Calculated properties

At the r2SCAN meta-GGA level, scandium vanadate [P2/c, #13] (remark: without LO-TO splitting) shows a top optical phonon of 864 cm⁻¹. In the lab, ScVO4 (I41/a) shows a highest zone-centre phonon of 826.1 cm⁻¹ (powder, Raman).
According to GFN1-xTB (tight binding), AlGaIn2As4 [P3m1, #156] (remark: without LO-TO splitting) has a top optical phonon of 327 cm⁻¹.
At the MACE-MPA-0 (machine-learned potential) level, InKSTe [Cc, #9] (cell parameters taken from AgInSTe) (remark: without LO-TO splitting) shows a top optical phonon of 318 cm⁻¹.
At the r2SCAN meta-GGA level, Sn2Ge4SiC [Fmm2] (+2.4% uniaxial strain along [001], other dimensions held) (remark: without LO-TO splitting) shows a top optical phonon of 534 cm⁻¹.